With r2SCAN meta-GGA, we obtain for γ-antimony trioxide a calculated direct band gap of 3.12 eV and a bandgap calculated with spin–orbit coupling (SOC) of 2.91 eV. Experimentally, Sb2O3 (Fd-3m) has an optical gap of 4.0 eV (roughly, for indirect transitions, at an unstated temperature, by optical measurements). Experimentally, Sb2O3 (Pccn) has an optical gap of 3.32 eV (taking the transition as direct, at an unstated temperature, by diffuse reflectance, on a powder). With r²SCAN+rVV10, we obtain for Ba2YAg3Bi4 (space group P-4m2) an avg. Im ε_inter for λ from 800 to 2500 nm of 10. With r2SCAN meta-GGA, we obtain for tetragonal AuNi2Mn (space group I4/mmm) a Js of 1.08 T and a spin polarization of the density of states at the Fermi level of -37 %. Calculations on orthorhombic CaGaO4B (space group Ccc2) with r²SCAN shifted to the HSE06 gap yield a direct-transition absorption onset at α = 1 × 10⁴ cm⁻¹ of 6.07 eV, a calculated absorption edge offset above Eg of 0.21 eV, a direct-transition absorption onset at α = 10 × 10⁴ cm⁻¹ of 6.96 eV, an absorption coefficient at 589 nm from direct transitions of 0.00 per μm and a η_max of an ideal 0.5 μm thick solar cell (direct transitions only) of 0.0 %. With r²SCAN+rVV10, we obtain for orthorhombic CaSr11Sb9 (space group Iba2) a cell volume per atom of 34.8 Å³ per atom. Calculations on H2Se (space group Pbcm) with r²SCAN+rVV10 yield a cell volume per atom of 16.2 Å³ per atom. Calculations on Ca4SiN (space group Cmcm) with r²SCAN+rVV10 yield a d(log moment)/d(log volume) of 0.09 and an inverse volume compressibility of 27.5 GPa. With r2SCAN meta-GGA, we obtain for tetragonal Al4Cu2Pd (space group I4/mmm) a minimum Cu–Al interatomic distance of 2.56 Å and a minimum Pd–Al interatomic distance of 2.56 Å.